C2HfZr in P63/mmc by PET-OMat-S (machine-learned potential) → V/N 12.8 Å³/atom
MoNi3 in P63/mmc by r²SCAN → V/N 11.6 Å³/atom; vs experiment: MoNi3 (Pmmn): volume = 11.90 Å³/atom (diffraction)
Si4TaV in P4/mmm, 1 + 1 superlattice by MACE-MPA-0 (machine-learned potential) → V/N 13.6 Å³/atom
C2Ge6PbSi in Pmm2, 2 + 2 superlattice by r²SCAN → V/N 18.6 Å³/atom